Formula & Symmetry & Case & Theory & Remark & Ionization potential [eV] & observed \\
\hline
InGaPAs & R3m & (11-20) surface, 10.4 Å film & PBEsol+D3(BJ) & - & 5.00 & - \\
rhombohedral GeSe & R3m & (11$\bar{2}$0) surface, 11.7 Å film & PBE & - & 4.69 & GeSe (orthorhombic (GeS-type, Pnma)): ionisation energy 5.47 eV (photoemission) \\
molybdomenite (PbSeO$_{3}$) & - & sheet, 1 layer & PBE0@PBE & - & 7.20 & - \\
Sb$_{2}$Te$_{2}$S & - & sheet & PBEsol+D3(BJ) & - & 4.93 & - \\
WO$_{2}$F$_{2}$ & Cmcm & sheet, 1 layer & LDA & - & 8.82 & - \\
ZnCdSe$_{2}$ & R3m & (11$\bar{2}$0) surface, 16.8 Å film & r2SCAN & - & 5.95 & - \\
Mo$_{2}$S$_{3}$Se & P2$_{1}$/m & sheet, 2 layers & LDA & - & 5.26 & - \\
VZr$_{2}$N$_{3}$ & P$\bar{3}$m1 & (10$\bar{1}$0) surface, 5.4 Å film & PBEsol & doubtful & 3.29 & - \\
AlSb & F-43m & (110) surface, 10.9 Å film & PBE & - & 4.69 & ionisation energy 5.15 eV (single crystal, (110) face, photoelectric threshold) \\
GeSi$_{3}$H & - & sheet & r2SCAN & - & 4.59 & - \\
PbBr$_{2}$ & P4$_{2}$/mnm & (100) surface, 10.6 Å film & HSE06@PBE & doubtful: the step to a band edge, which was taken from another method's bands, may not hold here & 7.03 & - \\
zinc-blende InAs & F-43m & (110) surface, 13.1 Å film & PBE & - & 4.86 & ionisation energy 5.42 eV ((110) face) \\
rutile TiO$_{2}$ & P4$_{2}$/mnm & (110) surface, 16.2 Å film & r2SCANh & - & 8.17 & ionisation energy 8.2 eV ((110) face) \\
In$_{3}$PAs$_{2}$ & C222$_{1}$ & (110) surface, 5.7 Å film & PBEsol & - & 4.76 & - \\
As$_{2}$Se$_{3}$ & - & sheet & PBEsol & - & 5.20 & - \\
AlGaN$_{2}$ & P3m1 & (11$\bar{2}$0) surface, 6.2 Å film & HSE06@PBE & - & 6.69 & - \\